Calculated properties

When a neutral missing O atom (v_O) in K2H2MnOF5 (space group P21/m, no. 11) (44-atom cell) is calculated with revPBE0 (remark: not the ground state; doubtful), the calculated max. energy gap near EF is 3.987 eV. We ran DFT-HSE06 on Al3Ga4As4Sb3 (space group P1, no. 1) and found that its calculated max. energy gap near EF is 1.184 eV and its calculated electronic gap between occupied and empty levels is 1.184 eV. We ran DFT-PBEsol on S at the O position (S_O) (site 2 of 2) in orthorhombic perovskite ZrSrO3 (space group Pnma, no. 62) (1 in 24) and found that its calculated max. energy gap near EF is 3.200 eV and its calculated electronic gap between occupied and empty levels is 3.200 eV. We ran DFT-PBEsol on a neutral As antisite on the Ga site (As_Ga) (next to 4 P) in Ga6P4SbAs (space group C222, no. 21) (48-atom cell) and found that its calculated max. energy gap near EF is 0.285 eV and its calculated electronic gap between occupied and empty levels is 0.285 eV. When P substituting for Se in Ba3In2O5Se (space group P4/mmm) (1 in 4) is calculated with r2SCAN+D3(BJ)-ATM, the calculated max. energy gap near EF is 0.248 eV and the calculated electronic gap between occupied and empty levels is 0.000 eV. We ran HISS on Ga7Te10 (space group R32, no. 155) and found that its calculated max. energy gap near EF is 1.872 eV and its calculated electronic gap between occupied and empty levels is 1.872 eV. When a neutral missing O atom (v_O) in TiCaO3 (space group R-3, no. 148) (40-atom cell) is calculated with DFT-HSE06, the calculated max. energy gap near EF is 3.448 eV and the calculated electronic gap between occupied and empty levels is 1.937 eV. As measured, undoped TiCaO3 (perovskite, Pnma) has a band gap of 3.5 eV (approximate). When AlLaGeO5 (space group C2/c, no. 15) is calculated with r2SCAN+rVV10, the calculated max. energy gap near EF is 4.330 eV and the calculated electronic gap between occupied and empty levels is 4.330 eV. When Cd at the Mg position (Cd_Mg) in MgCN2 (space group R-3m, no. 166) (1 in 8) is calculated with DD-r2SCANH, the calculated max. energy gap near EF is 5.949 eV and the calculated electronic gap between occupied and empty levels is 5.949 eV. We ran HLE17 on a neutral Cu interstitial (Cu_i) in MoV2TiO10 (space group P4, no. 75) (28-atom cell) and found that its calculated max. energy gap near EF is 0.405 eV and its calculated electronic gap between occupied and empty levels is 0.000 eV. We ran mBJ+SOC on 8H-SiC and found that its calculated max. energy gap near EF is 2.722 eV and its calculated electronic gap between occupied and empty levels is 2.722 eV. In experiments on it, the band gap is 2.86 eV (8H, indirect, exciton gap). We ran DFT-HSE06 on a neutral Al antisite on the Te site (Al_Te) (site 2 of 2) in Al2SrTe4 (space group Cccm, no. 66) (28-atom cell) (remark: doubtful) and found that its calculated max. energy gap near EF is 0.693 eV. When a neutral As vacancy in AlB2PAs2 (space group Imm2) (30-atom cell) is calculated with WC, the calculated max. energy gap near EF is 0.651 eV and the calculated electronic gap between occupied and empty levels is 0.000 eV. When In at the Bi position (In_Bi) in Bi2O2Se (space group I4/mmm, no. 139) (10% In) is calculated with TM, the calculated max. energy gap near EF is 0.830 eV and the calculated electronic gap between occupied and empty levels is 0.830 eV. When Ba at the Mg position (Ba_Mg) in MgO2 (space group Pa-3, no. 205) (1 in 16) is calculated with DFT-HSE06, the calculated max. energy gap near EF is 5.778 eV and the calculated electronic gap between occupied and empty levels is 5.778 eV. In experiments on MgO2 (Pa-3), the optical gap is 4.41 eV (nanostructure, UV-Vis absorption). We ran PBEsol0 on a neutral Pt interstitial in ZrPtSe4 (space group C2/m) (36-atom cell) and found that its calculated max. energy gap near EF is 0.420 eV and its calculated electronic gap between occupied and empty levels is 0.420 eV. We ran DFT-PBEsol on Zn at the Al position (Zn_Al) in AlCuSSe (space group I212121, no. 24) (25% Zn) and found that its calculated max. energy gap near EF is 1.345 eV and its calculated electronic gap between occupied and empty levels is 0.000 eV. We ran DFT-r2SCAN on Ga substituting for Cd in Cd2ZnO3 (space group Imm2) (1 in 10) and found that its calculated max. energy gap near EF is 0.279 eV and its calculated electronic gap between occupied and empty levels is 0.000 eV. We ran evGW0@r2SCAN on CoTeBr (space group Cm, no. 8) and found that its calculated max. energy gap near EF is 1.732 eV and its calculated electronic gap between occupied and empty levels is 1.732 eV. When VGeO4 (space group I-4, no. 82) is calculated with DFT-HSE06 (remark: doubtful), the calculated max. energy gap near EF is 2.790 eV. We ran HSE12 on HgCd5Se4Te2 (space group Cm, no. 8) and found that its calculated max. energy gap near EF is 1.341 eV and its calculated electronic gap between occupied and empty levels is 1.341 eV. When N at the O position (N_O) (site 4 of 4) in Ta2ScYO8 (space group C2, no. 5) (1 in 16) is calculated with DD-r2SCANH (remark: doubtful), the calculated max. energy gap near EF is 3.112 eV. When Pb substituting for Sn in SrSnO3 (space group Cmcm) (1 in 6) is calculated with DFT-HSE06, the calculated max. energy gap near EF is 3.477 eV and the calculated electronic gap between occupied and empty levels is 3.477 eV. In the lab, undoped SrSnO3 (perovskite, Pnma) shows an optical gap of 4.06 eV. We ran evGW0@r2SCAN on wurtzite InP (space group P63mc, no. 186) and found that its calculated max. energy gap near EF is 1.317 eV and its calculated electronic gap between occupied and empty levels is 1.317 eV. In the lab, InP (P63mc) shows a band gap of 1.42 eV (nanostructure, 300 K, photoluminescence). We ran r2SCAN+rVV10 on P at the Te position (P_Te) in In2Ag2Se3Te (space group C2, no. 5) (1 in 4) and found that its calculated max. energy gap near EF is 0.403 eV and its calculated electronic gap between occupied and empty levels is 0.000 eV. When Rb2AcLaS4 (space group P2/m) is calculated with CAM-B3LYP, the calculated max. energy gap near EF is 6.560 eV and the calculated electronic gap between occupied and empty levels is 6.560 eV. When a neutral S antisite on the Te site (S_Te) in Mo2SSe2Te (space group R3m, no. 160) (24-atom cell) is calculated with r2SCAN+rVV10, the calculated max. energy gap near EF is 0.532 eV and the calculated electronic gap between occupied and empty levels is 0.532 eV. We ran r2SCAN+rVV10 on Si at the As position (Si_As) (site 2 of 5) in Al8In2As5Sb5 (space group P1, no. 1) (1 in 10) and found that its calculated max. energy gap near EF is 0.848 eV and its calculated electronic gap between occupied and empty levels is 0.000 eV. We ran N12-SX on ZnYCsTe3 (space group Cmcm, no. 63) and found that its calculated max. energy gap near EF is 2.202 eV and its calculated electronic gap between occupied and empty levels is 2.202 eV. We ran B1WC on Al6PAs5 (space group P-4m2, no. 115) and found that its calculated max. energy gap near EF is 2.063 eV and its calculated electronic gap between occupied and empty levels is 2.063 eV. When a neutral Hg-on-Se antisite in CdHg3SeTe3 (space group Amm2) (32-atom cell) is calculated with DFT-HSE06, the calculated max. energy gap near EF is 0.535 eV and the calculated electronic gap between occupied and empty levels is 0.535 eV. We ran DFT-HSE06 on Ge at the Te position (Ge_Te) in Bi2O2Te (space group I4/mmm, no. 139) (1 in 5) and found that its calculated max. energy gap near EF is 0.425 eV and its calculated electronic gap between occupied and empty levels is 0.425 eV.